Computed values

crystal & space group & system & method & remark & result & measured \\
\hline
CoNi3Ge2Si2 & Pm & +0.75% biaxial strain in the (001) plane & GGA-PBEsol & - & density of states within about 0.2 eV of the Fermi level 0.289 states/eV per atom; energy relative to the unstrained cell 1.226 meV/atom; mean in-plane stress, positive in tension 2.103 GPa & - \\
SnTiPb2O6 & P4/mmm, no. 123 & - & PBE0 & - & calculated band gap 3.8 eV & - \\
CuPt-ordered GaInSb2 & R3m, no. 160 & +1.5% (0001) biaxial strain & PET-OMat-S (machine-learned potential) & without LO-TO splitting & top optical phonon 189 cm-1 & - \\
Al2Ga2SbPAs2 & Aem2, no. 39 & - & GGA-PBEsol & - & hole mass (harmonic mean over directions) 0.163 m_e & - \\
Al8Cu6IrRu & Cmmm, no. 65 & ε_[100] = +1%, uniaxial & revPBE & - & density of states within about 0.4 eV of the Fermi level 0.307 states/eV per atom; energy relative to the unstrained cell 0.457 meV/atom; uniaxial stress, positive in tension 0.886 GPa & - \\
C14 Fe2Sc & - & -1% (0001) biaxial strain & GGA-PBEsol & - & density of states within about 0.4 eV of the Fermi level 0.949 states/eV per atom; spin polarisation near the Fermi level 3.42 %; largest spin moment on one atom 1.468 μB; energy relative to the unstrained cell 2.747 meV/atom; mean in-plane stress, positive in tension -3.060 GPa & - \\
Ti2SSe3 & P3m1 & - & PBE+D3(BJ) & - & elastic constant C33 56.25 GPa; elastic constant C44 21.11 GPa & - \\
TaNb2Ru9 & P4/mmm & -0.8% uniaxial strain along [110] & GGA-PBE & - & density of states within about 0.4 eV of the Fermi level 1.118 states/eV per atom; energy relative to the unstrained cell 1.087 meV/atom; uniaxial stress, positive in tension -2.988 GPa & - \\
Bh-ordered PtCo & - & - & MEAM (force field) & - & volume 14 Å³/atom & PtCo (P4/mmm): volume = 13.34 Å³/atom (diffraction) \\
ZnHgS2 & P-3m1, no. 164 & - & PBEsol+D3(BJ) & doubtful: it relaxed to a cell whose proportions differ from the given one's by over 8%; without LO-TO splitting & top optical phonon 289 cm-1 & - \\
TiPbO3 & Amm2, no. 38 & - & HSE & - & calculated smallest direct gap 3.470 eV & - \\
HgZnSiSe2S2 & P-4 & -3% biaxial strain in the (110) plane & GGA-PBEsol & - & calculated band gap 1.0 eV & - \\
NbNaN2 & R-3m, no. 166 & ε_[1-100] = +2%, uniaxial & r²SCAN & - & energy relative to the unstrained cell 5.658 meV/atom; uniaxial stress, positive in tension 7.719 GPa & - \\
PtTe2 & - & atomically thin sheet, both in-plane lattice constants changed by +1% & revPBE & - & calculated smallest direct gap 0.931 eV & - \\
AlInN2 & P3m1, no. 156 & - & GGA-PBE & - & volume 13 Å³/atom & - \\
GaAl5PSb4As & Pm & +0.75% biaxial strain in the (100) plane & PET-OMat-S (machine-learned potential) & - & energy relative to the unstrained cell 1.067 meV/atom; mean in-plane stress, positive in tension 0.825 GPa & - \\